DFT results

At the GGA-PBEsol level, tetragonal BaNi2As2 shows a mean atomic volume of 19.3 Å³/atom.
As measured, Cs2NaYCl6 (Fm-3m) has a volume of 30.97 Å³/atom (diffraction). According to DFT-LDA, Cs2NaYCl6 in #225 has a mean atomic volume of 28.2 Å³/atom.
In experiments on unstrained KNbO3 (P4mm), the volume is 12.98 Å³/atom (diffraction). According to GGA-PBE, rhombohedral KNbO3 in R3m (-0.75% biaxial strain in the (0001) plane) has a mean atomic volume of 13.2 Å³/atom.
According to r²SCAN, CsCl-type SiRu has a mean atomic volume of 12.4 Å³/atom.
According to GFN1-xTB (tight binding), cubic AlP (+1% uniaxial strain along [111]) has a mean atomic volume of 21.6 Å³/atom.
Experiment gives unstrained LaAl2Ge2 (P-3m1) a volume of 22.43 Å³/atom (diffraction). According to AM05, LaAl2Ge2 in #164 (-1% uniaxial strain along [0001]) has a mean atomic volume of 21.9 Å³/atom.
At the RPBE level, Ru3Ir in #187 shows a mean atomic volume of 14.2 Å³/atom.
Measurements on La (Fm-3m) find a volume of 37.30 Å³/atom (diffraction). According to r²SCAN, hcp La has a mean atomic volume of 37.9 Å³/atom.
As measured, unstrained Y2C (R-3m) has a volume of 22.71 Å³/atom (diffraction). According to r²SCAN, Y2C in #166 (-2% biaxial strain in the (0001) plane) has a mean atomic volume of 22.4 Å³/atom.
Experiment gives ScSb (Fm-3m) a volume of 25.05 Å³/atom (diffraction). At the r²SCAN level, rock-salt ScSb shows a mean atomic volume of 25.4 Å³/atom.
In the lab, BaTe (Fm-3m) shows a volume of 42.62 Å³/atom (diffraction). According to GGA-PBEsol, NaCl-type BaTe has a mean atomic volume of 42.0 Å³/atom.
When unstrained Ge (Fd-3m) is measured, the volume is 22.64 Å³/atom (298 K, diffraction). At the GGA-PBE level, diamond-cubic Ge in #227 (+0.75% biaxial strain in the (001) plane) shows a mean atomic volume of 24.2 Å³/atom.